Computed values

orthorhombic Ga3Cu2Hf2 (Cmmm)
functional: r2SCAN meta-GGA
V/N: 16 Å^3/atom

SnSe2 (P21/c)
functional: r2SCAN+rVV10
V/N: 33 Å^3/atom
observed: SnSe2 (P-3m1): volume = 25.73 Å³/atom (diffraction)

hexagonal Ir3DyB2 (P6/mmm)
functional: r2SCAN meta-GGA
V/N: 13 Å^3/atom

tetragonal Hf3Sb (I-4)
functional: r2SCAN+rVV10
V/N: 22 Å^3/atom

C54 TiGe2
functional: GGA-PBEsol
V/N: 15 Å^3/atom
observed: volume = 15.97 Å³/atom (diffraction)

triclinic Ca16GeMo15O48 (P-1)
functional: r2SCAN+U
V/N: 12 Å^3/atom

rhombohedral BaCs4Cl6 (R-3c)
functional: r2SCAN+rVV10
V/N: 39 Å^3/atom

Ca3Al2O6 (I4/mmm)
functional: r2SCAN meta-GGA
V/N: 11 Å^3/atom
observed: Ca3Al2O6 (Pm-3m): volume = 13.43 Å³/atom (diffraction)

tetragonal LaC2
functional: r2SCAN meta-GGA
V/N: 17 Å^3/atom
observed: volume = 16.95 Å³/atom (diffraction)

cubic V8C7 (P4332)
functional: GGA-PBEsol
V/N: 9 Å^3/atom

tetragonal Ga2BeSiN4 (I-42m)
functional: r2SCAN meta-GGA
V/N: 10 Å^3/atom

chalcopyrite AlAgS2
functional: r2SCAN meta-GGA
V/N: 21 Å^3/atom
observed: volume = 20.80 Å³/atom (diffraction)

Cd7Ga (P-6m2)
functional: GGA-PBEsol
V/N: 21 Å^3/atom

monoclinic Cu4GaAl3S8O32 (C2/m)
functional: r2SCANh
V/N: 12 Å^3/atom

orthorhombic CuPt2B (Cmcm)
functional: r2SCAN meta-GGA
V/N: 12 Å^3/atom

Sr2Ag3 (Cmcm)
functional: r2SCAN meta-GGA
V/N: 29 Å^3/atom